{"compound": "alpha-GeTe", "system": "ε_biax = -1% in the (11-20) plane", "method": "SevenNet-0 (machine-learned potential)", "lowest optical-branch frequency at the BZ center (negative for an imaginary mode) [cm^-1]": 77.64}
{"compound": "monoclinic MgNb2O6", "space_group": "P2/c", "method": "revPBE", "remark": "doubtful: it includes the strain energy of another functional's geometry", "total-energy difference E − E(ordered Pbcn) [meV per atom]": 75.62}
{"compound": "orthorhombic Sc2ZrAs2S2", "space_group": "Pmmm", "system": "+3% (010) biaxial strain, out-of-plane dimension fixed", "method": "PBEsol", "D(E) averaged from about 0.2 eV below to about 0.2 eV above EF [states/eV per atom]": 0.413, "strain energy [meV per atom]": 26.54, "mean in-plane stress σ∥ (positive = tensile) [GPa]": 6.442}
{"compound": "orthorhombic Pb2TiSnO6", "space_group": "Amm2", "method": "MACE-MPA-0 (machine-learned potential)", "remark": "without LO-TO splitting", "highest phonon wavenumber at q = 0 (without LO–TO splitting) [cm^-1]": 735}
{"compound": "cubic WRu3", "space_group": "Pm-3m", "method": "MACE-MPA-0 (machine-learned potential)", "aggregate compressional wave velocity VP [km/s]": 6.359, "transverse wave speed cT in a polycrystalline solid [km/s]": 3.608, "Debye temperature ΘD from the average sound velocity [K]": 488.9}
{"compound": "rhombohedral InGaAl2N4", "space_group": "R3m", "method": "PBE", "cell volume per atom [A^3/atom]": 12.2}
{"compound": "rhombohedral CoNi3Ge4", "space_group": "R3", "method": "PBE", "D(E) averaged from about 0.2 eV below to about 0.2 eV above EF [states/eV per atom]": 0.586}
{"compound": "CaLaAuSi3", "space_group": "Amm2", "system": "-1.5% biaxial strain in the (001) plane", "method": "r²SCAN", "mean in-plane stress σ∥ (positive = tensile) [GPa]": -2.305}
{"compound": "Sn4S2SeTe", "space_group": "Pm", "system": "+1% biaxial strain in the (100) plane, other dimensions held", "method": "rev-vdW-DF2", "average nearest-neighbor distance [Å]": 2.716, "minimum distance from S to its nearest neighbors [Å]": 2.621, "distance from S to its farthest first-shell neighbor [Å]": 2.722}
{"compound": "tetragonal YGaN2", "space_group": "P4/mmm", "method": "MACE-MPA-0 (machine-learned potential)", "lowest optical-branch frequency at the BZ center (negative for an imaginary mode) [cm^-1]": -250.9}
{"compound": "anatase TiO2", "system": "under uniaxial strain of -1% in the [001] direction", "method": "revPBE", "cell volume per atom [A^3/atom]": 11.8, "measured": "unstrained TiO2 (I41/amd): volume 11.17 Å³/atom (diffraction)"}
{"compound": "AlB3N2P2", "space_group": "P-6m2", "method": "rVV10", "remark": "doubtful: it includes the strain energy of another functional's geometry", "heat of formation [eV per atom]": -0.14}
{"compound": "tetragonal MnPt2Ni9", "space_group": "P4/mmm", "method": "PET-OMat-S (machine-learned potential)", "lowest optical-branch frequency at the BZ center (negative for an imaginary mode) [cm^-1]": 81.50}
{"compound": "Sr4As2O", "space_group": "I4/mmm", "method": "PBEsol", "heat of formation [eV per atom]": -1.65}
{"compound": "monoclinic InGa7PAs7", "space_group": "Cm", "system": "ε_biax = +3% in the (001) plane", "method": "HSE06", "remark": "doubtful: the step to a band edge, which was taken from another method's bands, may not hold here", "computed bandgap energy [eV]": 0.24}
{"compound": "CoPt2NiSi4", "space_group": "Pm", "method": "PBEsol", "unit-cell edge length a [Å]": 5.327, "unit-cell parameter b [Å]": 3.389, "c [Å]": 5.840, "calculated density [g/cm3]": 9.766, "average nearest-neighbor distance [Å]": 2.306, "β angle of the conventional unit cell [deg]": 90.13}
{"compound": "tetragonal Sr2TiSnO6", "space_group": "P4/mmm", "method": "BLYP+U", "cell volume per atom [A^3/atom]": 13.6}
{"compound": "Ba2ZrSnO6", "space_group": "P4/mmm", "method": "PBEsol", "B0 [GPa]": 158}
{"compound": "orthorhombic TiTaGe2", "space_group": "Pmm2", "method": "PBE", "D(E) averaged from about 0.2 eV below to about 0.2 eV above EF [states/eV per atom]": 0.448, "average band velocity magnitude at EF [10⁵ m/s]": 5.716}
{"compound": "orthorhombic CoAuSn8", "space_group": "C222", "method": "PET-OMat-S (machine-learned potential)", "remark": "without LO-TO splitting", "highest phonon wavenumber at q = 0 (without LO–TO splitting) [cm^-1]": 184}
{"compound": "trigonal Si2GeSn", "space_group": "P3m1", "system": "ε_biax = +0.8% in the (11-20) plane", "method": "PBEsol", "D(E) averaged from about 0.2 eV below to about 0.2 eV above EF [states/eV per atom]": 0.212, "strain energy [meV per atom]": 1.047, "mean in-plane stress σ∥ (positive = tensile) [GPa]": 0.905}
{"compound": "cubic Ba2CaMoO6", "space_group": "Fm-3m", "system": "ε_biax = +3% in the (001) plane", "method": "SCAN", "strain energy [meV per atom]": 19.79, "mean in-plane stress σ∥ (positive = tensile) [GPa]": 7.126}
{"compound": "CsCdF2I", "space_group": "Pmmm", "system": "+0.5% biaxial strain in the (001) plane", "method": "PBE", "distance from F to its farthest first-shell neighbor [Å]": 2.311, "lattice strain perpendicular to the (001) planes [%]": -0.432}
{"compound": "rhombohedral LuAgNi6O8", "space_group": "R-3", "method": "PBE+U", "largest local magnetic moment (spin contribution) [μ_B]": 1.750}
{"compound": "monoclinic GaAlSb2", "space_group": "Cm", "method": "MACE-MPA-0 (machine-learned potential)", "heat of formation [eV per atom]": -0.17}
{"compound": "MoO2", "space_group": "P-3m1", "method": "LDA", "remark": "doubtful: it includes the strain energy of another functional's geometry", "energy per atom referenced to the Fd-3m structure [meV per atom]": -12.57}
{"compound": "Ba2TiPbO6", "space_group": "Amm2", "method": "PBEsol", "heat of formation [eV per atom]": -2.48}
{"compound": "orthorhombic VRuO4", "space_group": "Cmmm", "system": "under uniaxial strain of -2.4% in the [001] direction", "method": "vdW-DF-cx", "cell volume per atom [A^3/atom]": 9.9}
{"compound": "monoclinic Mg2SiGeN4", "space_group": "Pc", "system": "+1.5% (010) biaxial strain, out-of-plane dimension fixed", "method": "HSE06@PBE", "computed bandgap energy [eV]": 4.57}
{"compound": "HfO2", "space_group": "Pca21", "system": "+0.8% uniaxial strain along [010]", "method": "rev-vdW-DF2", "cell volume per atom [A^3/atom]": 11.0, "measured": "unstrained HfO2 (P21/c): volume 11.53 Å³/atom (diffraction)"}
{"compound": "tetragonal CsRbCl2", "space_group": "P4/mmm", "method": "PBE+D3(BJ)", "lowest optical-branch frequency at the BZ center (negative for an imaginary mode) [cm^-1]": 33.44}
{"compound": "YGaO3", "space_group": "R-3c", "method": "LAK", "electron effective mass [m0]": 0.52}